Simulation summary

Q: What does PBEsol give for MgCaRb₂As₂ (P4̄m2, no. 115)?
A: The ΔE_f is -0.75 eV/atom.

Task: estimate the CHGNet 0.3.0 (machine-learned potential) result for BaCO3 (R32).
Answer: mean atomic volume 17.7 Å³/atom
When BaCO3 (Pnma) is measured, the volume is 15.23 Å³/atom (diffraction).

Q: What does LAK give for Al₂Sr₃O₆ (I4/mmm, no. 139) (biaxially strained by -2.4% in the (100) plane)?
A: The electron effective mass is 0.66 m_e.

Task: estimate the PBEsol result for PdCo₅ (P4/mmm, no. 123) (under biaxial strain of +3% in the (110) plane, other dimensions fixed) (remark: doubtful).
Answer: strain energy E_s 28.05 meV per atom

Q: What does SevenNet-l3i5 (machine-learned potential) give for Sn₄NiAu (I4̄m2, no. 119)?
A: The ΔE_f is -0.01 eV/atom.

Task: estimate the HSE06 result for CSe₂ (Pa3̄, no. 205) (at 6 GPa).
Answer: computed minimum direct energy gap 2.483 eV and direction-averaged hole mass m_h (harmonic mean) 0.593 m_e

Q: What does HSE06 give for HfCu₂SSe₂ (C2/m, no. 12) (-2.4% strain applied along the [010] axis)?
A: The computed minimum direct energy gap is 1.480 eV, the strain energy E_s is 4.342 meV per atom and the axial stress under uniaxial loading (tensile positive) is -2.667 GPa.

Task: estimate the HSE06+D3(BJ) result for Nb₂PdSe₆ (C2/m, no. 12) (under biaxial strain of -1.5% in the (100) plane, other dimensions fixed).
Answer: mean density of states in a window of roughly ±0.2 eV centred on E_F 0.119 states/eV per atom

Q: What does PBEsol give for Ni₃Cr (P6₃/mmc, no. 194) (remark: not the ground state)?
A: The ΔE_f is 0.00 eV/atom.

Task: estimate the PET-OMat-S+D3(BJ) (machine-learned potential) result for PtHf₂S₆ (P3̄m1, no. 164).
Answer: wavenumber of the lowest-lying optical phonon at the Brillouin zone centre (negative if imaginary) 25.58 1/cm

Q: What does r2SCAN give for CaZrN2 (P4/nmm)?
A: The arithmetic mean of the Voigt and Reuss shear moduli is 28.79 GPa, the Young's modulus E in the Hill approximation is 80.06 GPa and the Poisson's ratio (Voigt–Reuss–Hill average) is 0.390.

Q: What does PBEsol give for CuLaGe (P6̄m2, no. 187) (biaxially strained by +1.5% in the (0001) plane) (remark: without LO-TO splitting)?
A: The highest Γ-point phonon frequency is 207 1/cm.

Q: What does r2SCAN give for NiInF₆ (R3̄, no. 148) (spins antiparallel between neighbouring (0001) planes) (remark: doubtful: it includes the strain energy of another functional's geometry)?
A: The E − E(FM start) is 48.22 meV per Ni atom.

Q: What does PBEsol give for NiSi (Pmmn, no. 59) (applied [100]–[001] shear of +1.2%)?
A: The mean density of states in a window of roughly ±0.2 eV centred on E_F is 0.278 states/eV per atom, the Fermi velocity averaged over the Fermi surface is 5.911 10⁵ m/s, the strain energy E_s is 0.605 meV per atom and the shear stress is 1.431 GPa.

Task: estimate the r2SCAN result for ordered Ru₃Al₂.₅Ga₁.₅ (Pm, no. 6).
Answer: crystallographic density D_x 7.636 g/cm³, ⟨d_NN⟩ 2.514 Å, lattice constant a 7.182 Å, unit-cell parameter b 4.201 Å, unit-cell parameter c 7.278 Å and interaxial angle β in the conventional cell 109.7 degrees

Task: estimate the PET-OMat-S (machine-learned potential) result for SnBi₄S₄ (C2/m, no. 12).
Answer: mean atomic volume 31.1 Å³/atom

Q: What does r2SCAN give for Ta₃Zn₂O₈ (C2/m, no. 12)?
A: The computed electronic band gap is 0.00 eV.

Q: What does r2SCAN give for Cu₄Pt₃ (R3m, no. 160) (with the lattice vectors of Ni₃Cu₄)?
A: The mean density of states in a window of roughly ±0.2 eV centred on E_F is 0.335 states/eV per atom.

Task: estimate the vdW-DF2 result for Fe₅VS₈ (Pm, no. 6) (biaxially strained by -0.8% in the (001) plane).
Answer: mean density of states in a window of roughly ±0.4 eV centred on E_F 0.749 states/eV per atom

Task: estimate the PBEsol result for AlGaIn₄N₃As₃ (Cm, no. 8) (at 10 GPa).
Answer: mean atomic volume 17.6 Å³/atom

Task: estimate the vdW-DF3-opt1 result for Al₂ZnO₄ spinel (+0.5% strain applied along the [110] axis).
Answer: computed minimum direct energy gap 3.993 eV

Task: estimate the vdW-DF-cx result for Au₂PdF₅ (C2/m, no. 12) (remark: doubtful: it includes the strain energy of another functional's geometry).
Answer: ΔE_f -0.83 eV/atom

Q: What does PET-OMat-S (machine-learned potential) give for Pt₇Co₆Fe (C2/m, no. 12)?
A: The mean atomic volume is 13.5 Å³/atom.

Task: estimate the HSE06 result for Ga₂ScAg₃Se₆ (I4̄, no. 82).
Answer: mean atomic volume 26.1 Å³/atom

Task: estimate the PBEsol+D4 result for C₃H₃BrO₂ (Cmc2₁, no. 36).
Answer: mean atomic volume 11.6 Å³/atom
Experiment gives it a volume of 12.01 Å³/atom (100 K, diffraction).

Q: What does PET-OMat-S+D3(BJ) (machine-learned potential) give for Bi₂Sb₂STe₅ (R3m, no. 160) (+1% strain applied along the [112̄0] axis)?
A: The strain energy E_s is 0.378 meV per atom and the axial stress under uniaxial loading (tensile positive) is 0.379 GPa.

Task: estimate the LDA result for Ga₆As₃P₂Sb (Cm, no. 8) (+3% strain applied along the [001] axis) (remark: doubtful).
Answer: n at 589 nm 4.284 and optical constant k at λ = 589 nm 1.683

Q: What does PBEsol give for TaTiNb16 (C2/m)?
A: The mean density of states in a window of roughly ±0.4 eV centred on E_F is 1.428 states/eV per atom.

Task: estimate the WC result for SrCa4Mg (P4/mmm).
Answer: wavenumber of the lowest-lying optical phonon at the Brillouin zone centre (negative if imaginary) 67.48 1/cm

Task: estimate the HSE06 result for AgNbHfMg (P4mm, no. 99) (remark: doubtful: it includes the strain energy of another functional's geometry).
Answer: ΔE_f 0.05 eV/atom

Q: What does G0W0+BSE give for RbBrCl₂ (R3̄m, no. 166)?
A: The binding energy of the lowest zero-momentum exciton is 2.684 eV and the lowest dipole-allowed exciton energy is 4.370 eV.

Task: estimate the HSE06+BSE result for Pb₂HfCaO₆ (F4̄3m, no. 216).
Answer: 50th-percentile optical transition energy 6.497 eV